Computed values

Calculations on LaI2 (I4/mmm) with r2SCAN+rVV10 yield a ρ_calc of 6.01 g/cm^3, an E_hull (compound itself excluded from the hull) of 9 meV per atom, a cohesive energy (E_coh) of 4.02 eV atom⁻¹ and an electronic density of states at the Fermi level N(EF) of 0.38 per eV per atom.
With r2SCAN, we obtain for PbCd2O4 (Pbam) a ρ_calc of 8.77 g/cm^3, an E_hull (compound itself excluded from the hull) of -13 meV per atom and a cohesive energy (E_coh) of 3.48 eV atom⁻¹.
In the lab, CsI (Pm-3m) shows a volume of 47.62 Å³/atom (diffraction). With HSE06, we obtain for CsI (P-6m2) an average volume per atom of 59.3 Å3/atom.
With PBE, we obtain for Ga2Zr5N3 (R-3m) a compression modulus of 159 GPa.
Calculations on K3SnSb3 (Cm) with r2SCAN+rVV10 yield a ρ_calc of 3.83 g/cm^3, an E_hull (compound itself excluded from the hull) of 14 meV per atom and a cohesive energy (E_coh) of 2.58 eV atom⁻¹.
With r2SCAN, we obtain for RbTaMoO6 (Ima2) a total magnetic moment per atom of 0.00 μ_B/atom.
Measurements on AsI3 (R-3) find a band gap of 2.08 eV (293 K, indirect, optical absorption). Calculations on AsI3 (P-1) with r2SCAN+D4 yield a computed band gap Eg of 2.20 eV.
Calculations on Ge2SeS (Pmc21) with r2SCAN+rVV10 yield a ρ_calc of 4.79 g/cm^3, an E_hull (compound itself excluded from the hull) of 31 meV per atom and a cohesive energy (E_coh) of 3.72 eV atom⁻¹.
With PBE, we obtain for UAu2Cd2 (I4/mmm) a formation energy per atom of -0.09 eV atom⁻¹.
With r2SCAN, we obtain for La2Cu2O5 (Pbam) a ρ_calc of 7.22 g/cm^3, an E_hull (compound itself excluded from the hull) of 14 meV per atom and a cohesive energy (E_coh) of 5.70 eV atom⁻¹.
Calculations on Y5Pt3 (P63/mcm) with r2SCAN yield a ρ_calc of 8.94 g/cm^3, an E_hull (compound itself excluded from the hull) of 39 meV per atom, a cohesive energy (E_coh) of 5.75 eV atom⁻¹ and an electronic density of states at the Fermi level N(EF) of 0.90 per eV per atom.
Calculations on FeOF (Cm) with r2SCAN+U yield an average volume per atom of 11.1 Å3/atom.
Calculations on LiAgCr2O4 (P-3m1) with r2SCAN yield a site magnetic moment (max.) of 2.37 μ_B, a volume magnetization μ0M of 0.00 T and an energy of the lowest non-ferromagnetic order relative to the ferromagnetic state of -36 meV per magnetic atom.
With r2SCAN, we obtain for RaOs2O6 (R3) a site magnetic moment (max.) of 0.58 μ_B and a volume magnetization μ0M of 0.00 T.
With r2SCAN, we obtain for ZnFe2S4 (I-4) a site magnetic moment (max.) of 3.41 μ_B, a volume magnetization μ0M of 0.00 T and an energy of the lowest non-ferromagnetic order relative to the ferromagnetic state of -495.6 meV per magnetic atom.
Experiment gives NaBO2 (hexagonal, R-3c) a density of 2.464 g/cm³. Calculations on NaBO2 (I-42d) with r2SCAN yield a ρ_calc of 3.24 g/cm^3, an E_hull (compound itself excluded from the hull) of 75 meV per atom and a cohesive energy (E_coh) of 5.60 eV atom⁻¹.